| crystal | symmetry | system | theory | remark | calculated band gap [eV] | measured |
|---|---|---|---|---|---|---|
| AgAuPdY | F222, #22 | - | DFT (PBEsol) | - | 0.0 | - |
| AlPt2Sc3 | Immm, #71 | (001)-plane biaxial strain: -3%, cell clamped out of plane | r2SCAN meta-GGA | - | 0.0 | - |
| half-Heusler ZnLiP | - | P = 3 GPa | DFT-LDA | - | 1.0 | ZnLiP (F-43m) at ambient pressure: band gap 2.12 eV (95 K) |
| GaAl4N5 | I4/m | at 4 GPa | HSE06 hybrid DFT | - | 5.0 | - |
| Mn2Mg2SeTe3 | P-4m2, #115 | - | HLE16 | not the ground state | 2.0 | - |
| Ga2AlP2Sb | Cm | - | HSEsol | - | 1.4 | - |
| BiSrBS4 | C2/m, #12 | - | DFT (PBEsol) | - | 1.4 | - |
| CuYS2 | P-42_1m, #113 | - | r²SCAN+D3(BJ) | - | 1.5 | - |
| L12 SnPd3 | - | +1% (110) biaxial strain | vdW-DF3-opt1 | - | 0.0 | - |
| Zr2Cu4Se3S3 | Cm, #8 | - | r2SCAN meta-GGA | - | 0.6 | - |
| Al2CuAuSe4 | I-4, #82 | +3.38% [100]/[001] shear strain | DFT (PBEsol) | - | 0.6 | - |
| GaIn4Sb5 | Imm2, #44 | -2.4% (001) biaxial strain | HSE06 hybrid DFT | - | 0.3 | unstrained Ga0.2In0.8Sb (alloy, F-43m): band gap 0.23 eV (polycrystal, 300 K, electrical and optical) |
| AgGaTe2 | I-42d | - | rev-vdW-DF2 | doubtful: the gap is so narrow that the bands may be crossed or inverted | 0.0 | band gap 1.32 eV (chalcopyrite, 298 K, direct) |
| AlP | P4_2/mnm, #136 | lattice parameters set to AlAs values | sX-LDA | - | 2.0 | unstrained AlP (F-43m): band gap 2.45 eV (300 K, indirect) |
| PtSn2Se6 | P-3m1, #164 | - | DFT-LDA | doubtful: it relaxed to a cell whose proportions differ from the given one's by over 8% | 0.0 | - |
| PbGaAlSe4 | P4/nbm | - | HSE06 hybrid DFT | - | 1.8 | - |